Formula; Space group; Functional; Remark; Result; expt.
scandium zirconate; P-1, triclinic; HSE; -; "calculated least direct gap 5.87 eV; calculated band gap with spin-orbit coupling 5.82 eV"; -
lead metagermanate; R-3, rhombohedral; r2SCAN+rVV10; -; calculated least direct gap 3.60 eV; -
zircon lutetium vanadate; -; r2SCANh; -; "calculated least direct gap 4.25 eV; density 6.32 g/cm³; energy above competing phases -206 meV/atom"; optical gap 3.76 eV (at an unstated temperature, by optical absorption, on a single crystal), density 6.23 g/cm³ (zircon type)
dysprosium oxide fluoride; R-3m, rhombohedral; HSE; 4f levels left out; calculated least direct gap 6.66 eV; -
zinc manganese sulfide Zn3MnS4; I-42m, tetragonal; HSE; -; calculated least direct gap 3.28 eV; -
Ca3N2; R-3c; HSE; -; calculated least direct gap 1.83 eV; Ca3N2 (α, anti-bixbyite, Ia-3): band gap 1.55 eV
sodium tantalum oxide NaTa3O8; Ibam, orthorhombic; HSE; -; "calculated least direct gap 4.44 eV; calculated band gap with spin-orbit coupling 4.26 eV"; -
distrontium cerium oxide; Pbam, orthorhombic; HSE; -; "calculated least direct gap 4.28 eV; calculated band gap with spin-orbit coupling 4.06 eV"; -